First-principles data

- KNaLaNbO5 (P4/nmm), Sn(Nb) center, 1 in every 4 substituted: AM05 (remark: doubtful: it includes the strain energy of another functional's geometry) substitutional energy 6.1 eV
- (100)-oriented SrPtGa3 surface (Cmcm), d_slab = 9.4 Å: HSEsol (remark: doubtful) near-Fermi-level density of states (DOS, window half-width ≈ 0.2 eV) 0.344 states/eV per atom
- RuWO5 (Pmma), neutral O vacancy (next to 2 Ru and 1 W), 28-atom cell, from the pure elements: MS0 (remark: doubtful: it includes the strain energy of another functional's geometry) defect formation energy 3.4 eV
- wurtzite boron arsenide (P63mc): GFN1-xTB (tight binding) volume per atom 13 Å³ per atom [lab value: BAs (F-43m): volume 13.63 Å³/atom (diffraction)]
- Mg2Zn3SSe4 (R3m): DFT-r2SCAN E_f -1.1 eV/atom
- Ta6W5Al (Immm), (001) surface, 6.8 Å film: DFT-r2SCAN average distance from each atom to its closest neighbor 2.735 angstrom, slab thickness d between the centres of the outermost atoms 4.533 angstrom, min. internuclear distance 2.679 angstrom
- Mg2SiO4 (Fd-3m), Rh substituting for Mg, 1 in 8: TASK net magnetic moment of the simulation cell (spin only) 1 μB, highest spin moment of any atom 0.814 μB
- (11-20)-oriented YScCS surface (R3m), d_slab = 3.6 Å: r2SCAN+D3(BJ)-ATM electron affinity (EA) 1.9 eV
- Co2Pd3Ni (P3m1): DFT-HSE06 near-Fermi-level density of states (DOS, window half-width ≈ 0.2 eV) 0.473 states/eV per atom, spin polarisation of the electronic states near the Fermi level -40.39 %, highest spin moment of any atom 2.303 μB
- Ru2CoAl2 (I4/mmm), (001) surface, 7.0 Å film: DFT-HSE06 (remark: doubtful) WF 3.3 eV
- (10-10)-oriented β-sodium azide surface, d_slab = 7.4 Å: DFT-r2SCAN surface energy σ 0.5 J m-2
- (100)-oriented Rb2MgHF3 surface (Immm), d_slab = 6.1 Å: HISS+SOC computed VBM–CBM gap 5.0 eV
- PdTeO3 (P21/m): mTASK m_e* 0.65 mₑ
- Ag (Fm-3m), (311) surface, 12.2 Å film: r2SCAN+SOC near-Fermi-level density of states (DOS, window half-width ≈ 0.2 eV) 0.256 states/eV per atom
- Ca6FeN5 (P63/mcm), neutral F interstitial, 24-atom cell: PBEsol+DMFT largest lasting magnetic moment of any d shell in the paramagnetic regime 2.681 μB, instantaneous d-shell moment (maximum over sites) 2.934 μB
- Mg4Ta3MnN8 (R-3m), P(N) center (next to 3 Mg and 3 Ta), 1 in every 16 substituted: SevenNet-l3i5 (machine-learned potential) substitutional energy 2.5 eV
- (10-10)-oriented Y3Ir2AgIn3 surface (P-62m), d_slab = 19.7 Å: DFT-r2SCAN surface energy σ 1.3 J m-2
- (010)-oriented HfZr3S6 surface (C2/m), d_slab = 16.0 Å: DFT-HSE06 WF 4.0 eV
- zirconium silicate (I41/amd), Ir(Zr) center, 1 in every 6 substituted: DFT (LDA) net magnetic moment of the simulation cell (spin only) 1 μB, highest spin moment of any atom 0.634 μB
- BiRhO3 (Pnma): DFT-r2SCAN lattice constant a 5.863 angstrom, b lattice parameter 7.761 angstrom, c-axis lattice parameter 5.367 angstrom, density 9.788 g/cm^3, average distance from each atom to its closest neighbor 2.100 angstrom, min. internuclear distance 2.055 angstrom [lab value: a = 5.81, b = 7.772, c = 5.351 Å (synchrotron X-ray powder diffraction, on the paper's own axes)]
- (10-10)-oriented cobalt(II) oxide surface (P63mc), d_slab = 4.7 Å: HISS (remark: not the ground state) highest spin moment of any atom 2.614 μB
- Tl2MnBr2Cl4 (I4/mmm): DFT (LDA) E_f -1.1 eV/atom
- Ti5Fe4Ga (P4/mmm): DFT-HSE06 computed VBM–CBM gap 0.0 eV
- (110)-oriented TiMo3 surface (Fm-3m), d_slab = 6.6 Å: DFT-HSE06 (remark: doubtful: it includes the strain energy of another functional's geometry) surface energy σ 3.0 J m-2
- PdPt3Sn8 (Pm-3m): DFT-PBEsol volume per atom 22 Å³ per atom
- Cs2TlSb (P21/m), In(Tl) center, x_In = 25%: DFT-HSE06 lattice constant a 7.878 angstrom, b lattice parameter 4.761 angstrom, c-axis lattice parameter 11.31 angstrom, average nearest-neighbor distance at the 2-coordinate dopant site 2.937 angstrom, relative variation of the volume per atom -0.302 %
- (11-20)-oriented Co2PdNi surface (P-6m2), d_slab = 5.1 Å: vdW-DF2 net magnetic moment μ 1.2 Bohr magnetons per atom
- MoCuAl2 (Cmmm), N(i)^{×} center, vs. pure elements, 32 atoms/cell: DFT-PBEsol defect formation energy -0.1 eV
- (001)-oriented Sr5Ga2 surface (C2/c), d_slab = 12.1 Å: r2SCAN+SOC WF 2.8 eV
- La2PTe (R3m), Va(P)^{×} center, 28-atom supercell: DFT-PBEsol near-Fermi-level density of states (DOS, window half-width ≈ 0.4 eV) 0.587 states/eV per atom
- In4Al3Sb7 (Cm), Va(Al)^{×} center (site 3 of 3), vs. pure elements, 42 atoms/cell: DFT-r2SCAN (remark: doubtful) defect formation energy 2.7 eV
- TiNbMo6 (P4/mmm), Mn(Mo) center (site 2 of 3), 1 in every 24 substituted: DFT-r2SCAN near-Fermi-level density of states (DOS, window half-width ≈ 0.4 eV) 0.632 states/eV per atom